{"compound": "bixbyite In2O3", "space_group": "Ia-3", "system": "neutral O interstitial, 40-atom cell, O-rich", "method": "MACE-MPA-0 (machine-learned potential)", "formation energy E_f [eV]": 1.47}
{"compound": "RuHfSr2O6(1 0 0) surface", "space_group": "I4/m", "system": "5.6 Å thick film", "method": "DFT-PBEsol", "specific surface energy [J/m2]": 1.30}
{"compound": "WSSe", "system": "neutral vacant sulfur site in a sheet, relative to the pure elements, supercell of 36 atoms", "method": "PET-OMAD-S+D3(BJ) (machine-learned potential)", "formation energy E_f [eV]": 3.61}
{"compound": "HfTiCN", "space_group": "P4/mmm", "method": "DFT-PBE", "elastic-constant Debye temperature T_D [K]": 672.5}
{"compound": "Al8InScY2N12", "space_group": "Cm", "method": "DFT-r2SCAN", "average distance from Sc to its 4 nearest neighbors [Å]": 2.145, "average distance from In to its 4 nearest neighbors [Å]": 2.199}
{"compound": "TaSiAs(1 0 0) surface", "space_group": "P4/nmm", "system": "5.2 Å thick film", "method": "DFT-r2SCAN", "electron work function [eV]": 4.76}
{"compound": "Al2In4Te3Se3", "system": "sheet", "method": "HSE06@PBE", "remark": "doubtful", "ionization potential [eV]": 5.94}
{"compound": "Ni2CoFe2", "space_group": "Cm", "method": "DFT-PBE", "a-axis lattice constant [Å]": 8.363, "lattice constant b [Å]": 2.504, "cell parameter along the c axis [Å]": 6.193, "conventional unit cell angle β [degrees]": 119.6}
{"compound": "AgAu2", "system": "(0001) slab, ~14 Å thick ({111} of the parent cubic lattice), outermost Au replaced by Pd", "method": "DFT-PBEsol", "density of states within about 0.2 eV of the Fermi energy [states/eV per atom]": 0.458}
{"compound": "Sn3S4Se2", "space_group": "C2/m", "method": "PET-MAD-S 1.6+D3(BJ) (machine-learned potential)", "heat of formation [eV atom⁻¹]": -0.54}
{"compound": "lithium hydride(1 1 0) surface", "space_group": "Fm-3m", "system": "9.9 Å thick film", "method": "DFT-PBEsol", "electron affinity χ [eV]": 1.45}
{"compound": "zinc-blende cadmium(II) selenide", "method": "PET-OMat-S+D3(BJ) (machine-learned potential)", "volume [Å³/atom]": 28.7, "measured": "CdSe (P63mc): volume 28.05 Å³/atom (diffraction)"}
{"compound": "BiNbLi2O6(11-20) surface", "space_group": "R-3", "system": "7.8 Å thick film", "method": "HSE06@PBE", "theoretical E_g (direct) [eV]": 2.552}
{"compound": "Os4Cs2O11N", "space_group": "C2", "system": "mid pair", "method": "DFT-PBEsol", "density of states within about 0.4 eV of the Fermi energy [states/eV per atom]": 0.499, "E(pair) − E(isolated defects) [eV]": 0.037}
{"compound": "YbSi(0 0 1) surface", "space_group": "Cmcm", "system": "9.6 Å thick film", "method": "DFT-r2SCAN", "remark": "4f levels left out", "theoretical electronic band gap [eV]": 0.00}
{"compound": "CdCl2", "space_group": "R-3m", "system": "sheet, 1 layer", "method": "PBE+D3(BJ)", "cleaving energy [J/m2]": 0.19}
{"compound": "calcium subnitride", "space_group": "R-3m", "method": "DFT-PBE", "density of states within about 0.2 eV of the Fermi energy [states/eV per atom]": 0.304, "average band velocity magnitude at E_F [10⁵ m/s]": 4.579}
{"compound": "alpha-germanium monotelluride(11-20) surface", "space_group": "R3m", "system": "10.4 Å thick film", "method": "HSE06@PBE", "theoretical electronic band gap [eV]": 0.82, "measured": "bulk GeTe (distorted rock salt, R3m): band gap 0.6 eV"}
{"compound": "Al2FeMnF10", "space_group": "C2/m", "method": "DFT-PBE", "volume [Å³/atom]": 12.5}
{"compound": "ZrTi3CrN5(1 1 0) surface", "space_group": "I4mm", "system": "6.4 Å thick film", "method": "SevenNet-l3i5 (machine-learned potential)", "specific surface energy [J/m2]": 1.21}
{"compound": "TaTi2C3", "space_group": "Immm", "system": "(010) surface, 4.4 Å film", "method": "PET-MAD-S 1.6 (machine-learned potential)", "specific surface energy [J/m2]": 2.02}
{"compound": "Ga4TeS3Se2", "space_group": "P1", "method": "DFT-PBE", "average electron effective mass [m₀]": 0.17}
{"compound": "Sn2GeSi5", "space_group": "Cm", "method": "DFT-PBEsol", "a-axis lattice constant [Å]": 7.028, "lattice constant b [Å]": 4.058, "cell parameter along the c axis [Å]": 26.68}
{"compound": "caesium calcium chloride", "space_group": "Cmmm", "system": "neutral vacant calcium site, 30-atom supercell, -1.5% in-plane biaxial strain, (110)-oriented in the ordered crystal's frame, pure-element reservoirs", "method": "DFT-r2SCAN", "remark": "doubtful: it includes the strain energy of another functional's geometry", "formation energy E_f [eV]": 10.87}